Compound; Space group; Case; expt.; Theory; Remark; Result
HfTiGe₂Si₂; F222; (110) surface plane, film thickness 8.7 Å; -; PBE; -; "mean distance to the nearest neighbour 2.555 Å; distance between the film's outermost nuclei 8.039 Å; shortest distance between two atoms 2.423 Å"
GeSi₃C₃Sn; P3m1; (112̄0) surface plane, film thickness 8.3 Å; -; r2SCAN; -; ionization energy 4.61 eV
wurtzite InP; P63mc; (11-20) surface, 8.3 Å film; InP (P63mc): band gap = 1.42 eV (nanostructure, 300 K, photoluminescence); HSE06@PBE; -; calculated band gap 2.11 eV
palladium nickel silicide (PdNiSi₂); Pmm2; -; -; PBEsol; without LO-TO splitting; top optical phonon 392 cm-1
MoWCSi; P31m; -; -; SCAN; doubtful: it includes the strain energy of another functional's geometry; energy of mixing from Mo2CSi and W2CSi in the P-6m2 structure -4.700 meV/atom
intermetallic Pt₃NiAl₆; P3m1; -; -; PBE; -; density of states within about 0.4 eV of the Fermi level 0.214 states/eV per atom
Sn₂S₃Se; Ima2; Te substituting for Se (Te_Se), substitution level 1/4; -; PBE; -; "lattice constant a 7.683 Å; lattice constant b 10.67 Å; lattice constant c 7.507 Å; mean distance from the doped site to its 3 nearest neighbours 2.898 Å; change in volume per atom 1.622 %"
SnSi4Ge5; I-4m2; neutral Sn-on-Si antisite (site 1 of 2), 30-atom cell; -; HSE06@PBE; -; "calculated widest gap near the Fermi level 0.648 eV; calculated gap between filled and empty levels 0.648 eV"
Ti₂PBr; P6̄m2; (112̄0) surface plane, film thickness 10.1 Å; -; PBE; -; calculated band gap 0.00 eV
barium lanthanum arsenide (Ba₃LaAs₂); C2/m; Pb substituting for As (Pb_As), substitution level 1/10; -; PBEsol; -; "lattice constant a 6.847 Å; lattice constant b 17.57 Å; lattice constant c 4.691 Å; mean distance from the doped site to its 9 nearest neighbours 3.504 Å; change in volume per atom 2.409 %"
LiOH; P4/nmm; nanosheet, 3-layer; -; r2SCAN+D3(BJ); -; ionization energy 5.25 eV
α-YC₂; -; (100) surface plane, film thickness 5.4 Å; -; r2SCAN; -; "mean distance to the nearest neighbour 1.685 Å; distance between the film's outermost nuclei 3.848 Å; shortest distance between two atoms 1.268 Å"
intermetallic PdNiZn₂; Pmmm; (110) surface plane, film thickness 6.5 Å; -; PBE; -; "mean distance to the nearest neighbour 2.520 Å; distance between the film's outermost nuclei 4.439 Å; shortest distance between two atoms 2.417 Å"
Hf2ZrSe3Te3; Cm; As substituting for Te (next to 3 Hf), 11.1% As; -; PBE+D3(BJ); -; "lattice constant a 14.27 Å; lattice constant b 3.788 Å; lattice constant c 9.098 Å; mean distance from the doped site to its 3 nearest neighbours 2.641 Å; change in volume per atom -2.292 %"
Al2NP; P3m1; (11-20) surface, 3.5 Å film; -; PBE; -; surface energy 0.34 J/m2
intermetallic Zr₃Ti₃NiAl₂; Amm2; -; -; SevenNet-0 (machine-learned potential); -; bulk modulus 98 GPa